Simulation summary

Crystal, Space group, System, Functional, Remark, Result, measured
SnIn2GeP4, "Fmm2, orthorhombic", ε_biax = +1.5% in the (001) plane, mBEEF, -, mean density of states in a window of roughly ±0.2 eV centred on E_F 0.089 states/eV per atom, -
Ta3Rh, "Cmcm, orthorhombic", -, r2SCAN meta-GGA, -, mean density of states in a window of roughly ±0.2 eV centred on E_F 0.699 states/eV per atom, -
Cs2RbNbOF5, I4mm, +2% biaxial strain in the (100) plane, DFT-LDA, -, mean density of states in a window of roughly ±0.2 eV centred on E_F 0.540 states/eV per atom; strain energy 2.874 meV atom⁻¹; avg. in-plane stress (+ = tension) 1.115 GPa, -
LaB4C4, "P-6m2, hexagonal", ε_biax = -1.2% in the (0001) plane, DFT-LDA, -, mean density of states in a window of roughly ±0.2 eV centred on E_F 0.370 states/eV per atom; strain energy 6.875 meV atom⁻¹; avg. in-plane stress (+ = tension) -7.228 GPa, -
Ni4Sn, "R-3m, rhombohedral", in the Cu4Sn lattice, r2SCAN meta-GGA, -, mean density of states in a window of roughly ±0.2 eV centred on E_F 1.253 states/eV per atom; spin polarization ratio near the Fermi energy -67.86 %; largest local magnetic moment (spin contribution) 0.909 μ_B, -
Ba2WInO6, "Fm-3m, cubic", -, HLE17, "doubtful: the average over energy may be far from the value at the Fermi level itself, and can even change the other way", mean density of states in a window of roughly ±0.2 eV centred on E_F 0.894 states/eV per atom, -
BaLaPt, "P4/nmm, tetragonal", -, HSE06 hybrid DFT, doubtful, mean density of states in a window of roughly ±0.2 eV centred on E_F 0.821 states/eV per atom, -
Ni3Co, "P63/mmc, hexagonal", -, r2SCAN meta-GGA, -, mean density of states in a window of roughly ±0.2 eV centred on E_F 1.270 states/eV per atom; spin polarization ratio near the Fermi energy -78.77 %; largest local magnetic moment (spin contribution) 2.075 μ_B, "Ni3Co (alloy, Fm-3m): ordered moment = 1.9 μB (for Co, neutron diffuse scattering)"
Pd3FePt4, "P4/mmm, tetragonal", -, DFT (PBEsol), -, mean density of states in a window of roughly ±0.2 eV centred on E_F 1.393 states/eV per atom; spin polarization ratio near the Fermi energy 0.29 %; modulus of rigidity (Hill average) 77.37 GPa; Hill-averaged Young's modulus 209.7 GPa; elastic stiffness constant C11 399.1 GPa; elastic stiffness constant C12 138.6 GPa, -
LuFe2CoC, "P4/mmm, tetragonal", -, r2SCAN+rVV10, -, mean density of states in a window of roughly ±0.2 eV centred on E_F 0.853 states/eV per atom; spin polarization ratio near the Fermi energy -47.67 %; largest local magnetic moment (spin contribution) 2.462 μ_B, -
SiS, "Cmc21, orthorhombic", -, PBEsol+D3(BJ), -, mean density of states in a window of roughly ±0.2 eV centred on E_F 0.032 states/eV per atom, -
Gd3S2F4, "I4/mmm, tetragonal", -, DFT (PBEsol), "doubtful: the average over energy may be far from the value at the Fermi level itself, and can even change the other way", mean density of states in a window of roughly ±0.2 eV centred on E_F 2.530 states/eV per atom, -
ZrVW, Imma, -, r2SCAN meta-GGA, -, mean density of states in a window of roughly ±0.2 eV centred on E_F 1.198 states/eV per atom, -
Ir2NiSn, P4/mmm, -, AM05, -, mean density of states in a window of roughly ±0.2 eV centred on E_F 0.864 states/eV per atom; average v_F 3.184 10⁵ m/s, -
Ba2IrN6, Fm-3m, -, r2SCAN meta-GGA, -, mean density of states in a window of roughly ±0.2 eV centred on E_F 1.231 states/eV per atom, -
IrSn2, Fm-3m, "+1.5% biaxial strain in the (110) plane, other dimensions held", HSE12s, -, mean density of states in a window of roughly ±0.2 eV centred on E_F 0.370 states/eV per atom; average v_F 8.533 10⁵ m/s, -
Hf3RhCo2Al3, "P-62m, hexagonal", -, LDA+SOC, -, mean density of states in a window of roughly ±0.2 eV centred on E_F 0.621 states/eV per atom, -
WMo2Pt2, "I4mm, tetragonal", -, AM05, -, mean density of states in a window of roughly ±0.2 eV centred on E_F 0.570 states/eV per atom, -
Y3NiZn2Al3, "P-62m, hexagonal", +1% axial strain in the [0001] direction, r2SCAN meta-GGA, -, mean density of states in a window of roughly ±0.2 eV centred on E_F 0.625 states/eV per atom; strain energy 0.219 meV atom⁻¹; tension-positive uniaxial stress 0.407 GPa, -
Nb2ZrSeTe5, "P3m1, trigonal", ε_biax = +2.4% in the (0001) plane, rev-vdW-DF2, -, mean density of states in a window of roughly ±0.2 eV centred on E_F 0.697 states/eV per atom; avg. in-plane stress (+ = tension) 2.367 GPa, -
Cu5Zn4Tl, "P4/mmm, tetragonal", -, HISS, -, mean density of states in a window of roughly ±0.2 eV centred on E_F 0.198 states/eV per atom, -
AgCuIn, "I4/mmm, tetragonal", -, HSE06 hybrid DFT, -, mean density of states in a window of roughly ±0.2 eV centred on E_F 0.302 states/eV per atom, -
Sr2VSe4, "I4/mmm, tetragonal", -, r2SCAN meta-GGA, -, mean density of states in a window of roughly ±0.2 eV centred on E_F 0.383 states/eV per atom; spin polarization ratio near the Fermi energy 81.89 %; largest local magnetic moment (spin contribution) 1.446 μ_B, -
Ti2PBi, "P63/mmc, hexagonal", in the Ti2PSb lattice, HSE06 hybrid DFT, -, mean density of states in a window of roughly ±0.2 eV centred on E_F 0.263 states/eV per atom, -